Computed values

Ta2GeC (#156) was studied in r²SCAN+SOC, where its theoretical band gap equals 0.00 eV.
B2 KBr (8 GPa) was studied in DFT (PBEsol), where its volume equals 23.9 Å³/atom. Experiment gives KBr (Fm-3m) at ambient pressure a volume of 35.69 Å³/atom (diffraction).